{"compound": "InPt3C", "space_group": "No. 221", "method": "SevenNet-l3i5 (machine-learned potential)", "V/N [Å^3/atom]": 15.4}
{"compound": "SbTeO", "space_group": "I4/mmm", "method": "HSE06", "calculated bandgap energy [eV]": 0.00}
{"compound": "SnPtYLi", "space_group": "No. 216", "method": "r²SCAN-L", "E_f [eV per atom]": -0.91}
{"compound": "SnSeTe", "space_group": "P-3m1", "method": "LDA", "DOS near EF (about ±0.2 eV) [states/eV per atom]": 0.542}
{"compound": "HfO2", "space_group": "No. 137", "system": "(100)-plane biaxial strain: -2.4%", "method": "revTPSS", "E_strained − E_unstrained [meV/atom]": 13.88, "average in-plane stress (σxx + σyy)/2 (tensile > 0) [GPa]": -8.493}
{"compound": "BaAuSn", "space_group": "P63/mmc", "method": "PET-MAD-S 1.6 (machine-learned potential)", "V/N [Å^3/atom]": 31.7}
{"compound": "RhLiTe2", "space_group": "No. 164", "method": "r2SCAN", "E_f [eV per atom]": -0.71}
{"compound": "GeSi2", "space_group": "I-4m2", "system": "-1% biaxial strain in the (001) plane", "method": "r2SCAN", "V/N [Å^3/atom]": 20.6}
{"compound": "A15 SnMo3", "space_group": "No. 223", "method": "HSE12", "V/N [Å^3/atom]": 16.2}
{"compound": "L12 TiAl3", "space_group": "Pm-3m", "system": "-0.5% biaxial strain in the (001) plane", "method": "LAK", "V/N [Å^3/atom]": 15.5}
{"compound": "Sc2N", "space_group": "No. 164", "system": "in the Sc2O lattice", "method": "PBEsol", "calculated bandgap energy [eV]": 0.00}
{"compound": "L12 Pd3Fe", "space_group": "No. 221", "system": "under 5 GPa pressure", "method": "r²SCAN+rVV10", "magnetic moment per atom [Bohr magnetons per atom]": 1.10, "measured": "Pd3Fe (Cu3Au type, Pm-3m) at ambient pressure: saturation moment per atom 1.1 μB (polycrystal, atomically ordered, extrapolated to 0 K, magnetisation)"}
{"compound": "AlSb", "system": "ε_[110] = +2%, uniaxial", "method": "HSE06", "V/N [Å^3/atom]": 29.7, "measured": "unstrained AlSb (F-43m): volume 28.86 Å³/atom (diffraction)"}
{"compound": "AlN", "space_group": "No. 225", "system": "(001)-plane biaxial strain: +1.2%", "method": "r2SCAN", "density [g cm⁻³]": 4.086, "average nearest-neighbor distance [Å]": 1.999, "distance from aluminum to the closest atom in its first coordination shell [Å]": 1.999, "longest Al–X distance (X = first-shell neighbor) [Å]": 2.041, "(001) out-of-plane strain [%]": -0.874, "measured": "unstrained AlN (wurtzite, P63mc): density 3.26 g/cm³ (300 K)"}
{"compound": "MgCdRh2N2", "space_group": "P4/mmm", "method": "PET-OMAD-S (machine-learned potential)", "V/N [Å^3/atom]": 13.1}
{"compound": "Hg4SeS2Te", "space_group": "Pm", "method": "LDA", "E_f [eV per atom]": -0.18}
{"compound": "Pt4Ti", "space_group": "No. 87", "method": "EAM (force field)", "bulk modulus [GPa]": 237}
{"compound": "ordered SrMg0.5Zn0.5", "space_group": "No. 160", "method": "r²SCAN+SOC", "V/N [Å^3/atom]": 38.7}
{"compound": "Sr2Ta2O7", "space_group": "Cmcm", "system": "+1.12% shear strain between [100] and [001]", "method": "r2SCAN", "E_strained − E_unstrained [meV/atom]": 0.583, "shear stress [GPa]": 1.190}
{"compound": "Y2OSeF2", "space_group": "No. 166", "method": "PBEsol", "min. optical phonon freq. at Γ (imag. as negative) [cm^-1]": 70.51, "average ε∞": 4.992, "static refractive index n(0) averaged over directions": 2.234, "extraordinary minus ordinary refractive index": -0.083}
{"compound": "HgLiCsSe2", "space_group": "No. 119", "method": "PET-OMat-S+D3(BJ) (machine-learned potential)", "V/N [Å^3/atom]": 27.9}
{"compound": "ZnAu2Ni", "space_group": "No. 47", "method": "r2SCAN", "V/N [Å^3/atom]": 14.7}
{"compound": "Sn3Mo2Sb", "space_group": "No. 42", "method": "PET-OMat-S (machine-learned potential)", "min. optical phonon freq. at Γ (imag. as negative) [cm^-1]": 98.49}
{"compound": "Mg6S5Se", "space_group": "No. 12", "method": "PET-OMAD-S (machine-learned potential)", "min. optical phonon freq. at Γ (imag. as negative) [cm^-1]": 119.7}
{"compound": "InAl2As3", "space_group": "I-4m2", "method": "PBEsol", "Debye temperature derived from elastic moduli [K]": 317.5}
{"compound": "TiGe", "space_group": "No. 71", "method": "PBEsol", "min. optical phonon freq. at Γ (imag. as negative) [cm^-1]": -68.78}
{"compound": "AlInSc2N4", "space_group": "No. 99", "method": "r2SCAN", "E_f [eV per atom]": -1.33}
{"compound": "ordered MgSe0.25Te0.75", "space_group": "No. 6", "method": "r2SCAN", "remark": "without LO-TO splitting", "top zone-centre optical mode [cm^-1]": 285}
{"compound": "PdCsBr3", "space_group": "No. 12", "method": "optB88-vdW", "calculated bandgap energy [eV]": 1.09}
{"compound": "MgCdZn2Te4", "space_group": "Amm2", "method": "HSE06", "calculated bandgap energy [eV]": 2.09}
{"compound": "GaAg2Sr", "space_group": "No. 166", "method": "HSE06", "bulk modulus [GPa]": 42}
{"compound": "Mg4RbP3", "space_group": "No. 123", "method": "PBEsol", "bulk modulus [GPa]": 31}